First-principles data

We ran PBE+D3 on a two-dimensional (2D) nanosheet of arsenic (remark: doubtful: it relaxed to a cell whose proportions differ from the given one's by over 8%) and found that its ionization energy is 4.50 eV.

When Sc8AlInN10 (No. 10) ((001)-plane biaxial strain: +4.5%) is calculated with DFT-LDA, the mean in-plane stress, positive in tension is 19.62 GPa.

We ran DFT (PBEsol) on PtPdFe2 (No. 12) and found that its density is 12.81 g/cm³, its mean distance to the nearest neighbour is 2.644 Å, its lattice constant a is 8.731 Å, its lattice constant b is 2.681 Å, its lattice constant c is 4.650 Å and its β of the conventional cell is 100.2 °.

When β-disodium disulfide (external pressure of 2 GPa) is calculated with DFT (PBE), the change in volume is -6.684 %.

We ran HSE06 hybrid DFT on tetragonal BaTiO3 (P4mm) (+3% biaxial strain in the (110) plane) and found that its calculated smallest direct gap is 3.619 eV. In the lab, unstrained BaTiO3 (P4mm) shows a smallest direct gap of 3.05 eV (298 K, optical absorption).

We ran DFT (PBE) on CsRbCd2F6 (No. 225) (+1% uniaxial strain parallel to [111]) and found that its volume is 18.7 Å³ per atom.

When a two-dimensional (2D) nanosheet of GeBiSbTe4 (+4% in-plane uniaxial strain perpendicular to the shortest lattice vector) is calculated with HSE06@PBE, the calculated band gap is 0.88 eV.

We ran MACE-MPA-0 (machine-learned potential) on Sb4O4SeTe (No. 12) (remark: without LO-TO splitting) and found that its highest zone-center phonon is 423 cm⁻¹.

When a two-dimensional (2D) nanosheet of SnGeSb4Te8 (+0.8% in-plane uniaxial strain perpendicular to the shortest lattice vector) is calculated with HSE06 hybrid DFT, the calculated smallest direct gap is 0.521 eV.

When ordered Sc0.75In0.25N (No. 65) is calculated with DFT-LDA, the lowest optical phonon at the zone centre (negative if imaginary) is 138.9 cm⁻¹.

When C15 KBi2 is calculated with WC, the calculated band gap is 0.00 eV. In experiments on it, the band gap is 0 eV (a metal, no gap).

We ran r2SCAN meta-GGA on W5MoN6 (No. 44) ((001)-plane biaxial strain: +1.5%) and found that its volume is 10.6 Å³ per atom.

When GdAu4Ge2 (No. 131) is calculated with PBE+U, the lattice constant a is 4.459 Å and the lattice constant c is 28.06 Å.

When Ca10As5ClBr4 (No. 166) is calculated with DFT (PBEsol), the calculated band gap is 1.29 eV.

We ran WC on beta-cobalt metal (ferromagnetic (001) sheets with alternating magnetization) and found that its calculated band gap is 0.00 eV. In the lab, Co (A1, Fm-3m) shows a band gap of 0 eV (metallic, no gap).

We ran DFT (PBEsol) on La2FeAlO6 (No. 225) (remark: doubtful) and found that its spin polarisation near the Fermi level is -99.99 %.

When SnWSe4 (No. 10) is calculated with PET-OMat-S (machine-learned potential) (remark: doubtful: it includes the strain energy of another functional's geometry), the formation energy is -0.26 eV per atom.

We ran r²SCAN+D4 on wurtzite gallium monophosphide (+2.4% uniaxial strain parallel to [11-20]) and found that its electron effective mass is 0.33 electron masses. When GaP (F-43m) is measured, the electron mass is 0.25 m_e (n-type, cyclotron mass, B along [100], pulsed-field cyclotron resonance).

We ran DFT (PBE) on V2TaTiC4 (No. 12) (remark: doubtful: it includes the strain energy of another functional's geometry) and found that its formation energy is -0.64 eV per atom.

We ran HSE06@PBE on ordered Hf0.25Zr0.75O2 (No. 65) (lattice fixed to that of HfSn3O8) and found that its calculated band gap is 5.75 eV.

We ran DFT (PBE) on AuPdGa2 (No. 225) and found that its volume is 16.2 Å³ per atom.

We ran DFT (PBE) on MnSe2 (Fd-3m) and found that its bulk modulus is 33 GPa. Experimentally, MnSe2 (Pa-3) has a bulk modulus of 56.1 GPa (powder, synchrotron X-ray diffraction in a diamond-anvil cell).

We ran rVV10 on TiFeTe4 (No. 10) (biaxially strained by -3% in the (100) plane, cell otherwise fixed) and found that its density of states within about 0.4 eV of the Fermi level is 0.737 states/eV per atom, its largest spin moment on one atom is 1.382 μB and its mean in-plane stress, positive in tension is -3.295 GPa.

We ran DFT (PBEsol) on ScInAl2N4 (No. 82) (-1.2% uniaxial strain parallel to [001]) and found that its static dielectric constant is 10.9.

We ran DFT (PBE) on BiInN2 (No. 123) and found that its bulk modulus is 132 GPa.

We ran DFT (PBEsol) on Ti3W2Cu5 (No. 156) (external pressure of 10 GPa) (remark: doubtful: the average over energy may be far from the value at the Fermi level itself, and can even change the other way) and found that its density of states within about 0.2 eV of the Fermi level is 0.883 states/eV per atom.

We ran DFT (PBEsol) on Ba3Ti2NbO9 (No. 65) (remark: doubtful) and found that its density of states within about 0.4 eV of the Fermi level is 0.186 states/eV per atom.

When MgAl2S2Se2 (No. 166) ((0001)-plane biaxial strain: -1.6%) is calculated with DFT-LDA, the electron effective mass is 0.42 electron masses.

When ZrW2N3 (I4/mmm) is calculated with DFT (PBEsol), the formation energy is -0.59 eV per atom.

When Al4PSb2As (No. 25) (external pressure of 8 GPa) is calculated with PET-MAD-S 1.6 (machine-learned potential), the lowest optical phonon at the zone centre (negative if imaginary) is 57.22 cm⁻¹.

We ran MACE-MPA-0 (machine-learned potential) on MgHgZnS3 (P3m1) and found that its volume is 23.5 Å³ per atom.

We ran SevenNet-0 (machine-learned potential) on Sr2ZrRuO6 (No. 124) and found that its volume is 13.5 Å³ per atom.